Calculated properties

Within PBEsol+DMFT on the frontier bands at 600 K, paramagnetic, rock-salt MnO (Fm3̄m) (kelvin: 600) is found to have a paramagnet's gap by DMFT on the frontier bands of 4.6 eV, a paramagnet's lasting local moment along one axis by DMFT on the frontier bands of 5 μB and an instantaneous local moment along one axis by DMFT on the frontier bands of 4.97 μB. When MnO (Fm-3m) is measured, the band gap is 3.9 eV.
TiOBr (Pmmn) (kelvin: 600) was studied in PBEsol+DMFT on the frontier bands at 600 K, paramagnetic, where its paramagnet's gap by DMFT on the frontier bands equals 2.3 eV, its paramagnet's lasting local moment along one axis by DMFT on the frontier bands equals 1 μB and its instantaneous local moment along one axis by DMFT on the frontier bands equals 1 μB. As measured, TiOBr (Pmmn) has a band gap of 1.65 eV.
Within r2SCAN+DMFT on the frontier bands at 600 K, paramagnetic, K₂MnO₄ (Pnma) (bands: r2scan, kelvin: 600) is found to have a paramagnet's gap by DMFT on the frontier bands of 4.2 eV and a paramagnet's lasting local moment along one axis by DMFT on the frontier bands of 1 μB.
MnB2O4 (C2/c) (kelvin: 600) was studied in PBEsol+DMFT on the frontier bands at 600 K, paramagnetic, where its paramagnet's gap by DMFT on the frontier bands equals 6.1 eV, its paramagnet's lasting local moment along one axis by DMFT on the frontier bands equals 5 μB and its instantaneous local moment along one axis by DMFT on the frontier bands equals 4.99 μB.